Simulation summary

compound, space group, system, method, remark, result, measured
ZnCdGaAl3O8, R3m, +1.5% biaxial strain in the (0001) plane, DFT-PBEsol, -, harmonic average of the effective mass of holes over crystal directions 1.716 m0; E_strain 4.896 meV per atom; mean in-plane stress σ∥ (positive = tensile) 5.055 GPa, -
zeta-Nb2O5, -, +1.6% axial strain in the [010] direction, DFT-PBE, -, harmonic average of the effective mass of holes over crystal directions 2.744 m0, -
W3S4Se2, -, 2D form, DFT (LDA), -, harmonic average of the effective mass of holes over crystal directions 0.452 m0, -
In4P3As, "Amm2, no. 38", -, DFT-PBEsol, doubtful: the gap is so narrow that the bands may be inverted, harmonic average of the effective mass of holes over crystal directions 0.071 m0, -
hexagonal CdTe, -, -, DFT-PBEsol, -, harmonic average of the effective mass of holes over crystal directions 0.148 m0; polycrystalline shear modulus in the Voigt-Reuss-Hill approximation 12.65 GPa; E_Hill 34.62 GPa; elastic tensor component C11 60.74 GPa; elastic tensor component C12 37.76 GPa, "CdTe (F-43m): shear modulus = 13.9 GPa (polycrystal); CdTe (zincblende, F-43m): hole mass = 0.66 m_e (77 K), Young's modulus = 37 GPa"
GeSi3, "P3m1, no. 156", "(0001) in-plane biaxial strain of +3%, no out-of-plane cell relaxation", DFT-PBE, doubtful: the gap is so narrow that the bands may be inverted, harmonic average of the effective mass of holes over crystal directions 0.148 m0, -
GaAl2As3, I-4m2, +2% uniaxial strain along [001], DFT-PBEsol, -, harmonic average of the effective mass of holes over crystal directions 0.173 m0; E_strain 2.098 meV per atom; longitudinal stress in uniaxial tension (+) or compression (−) 1.534 GPa, -
3C-SiC, "F-43m, no. 216", -, PW91, -, harmonic average of the effective mass of holes over crystal directions 0.500 m0, hole mass = 0.45 m_e (3C)
wurtzite ZnS, -, -3% axial strain in the [1-100] direction, GLLB-SC, -, harmonic average of the effective mass of holes over crystal directions 0.530 m0, "unstrained ZnS (P63mc): hole mass = 0.49 m_e (in the basal plane, top)"
Si2N2O, Cmc21, -2.4% uniaxial strain along [100], DFT-PBE, doubtful, harmonic average of the effective mass of holes over crystal directions 3.103 m0, -
HfSi7C8, "P3m1, no. 156", -, GLLB-SC, -, harmonic average of the effective mass of holes over crystal directions 0.881 m0, -
InGaP2, "P3m1, no. 156", -, r2SCAN+D3(BJ), -, harmonic average of the effective mass of holes over crystal directions 0.236 m0, -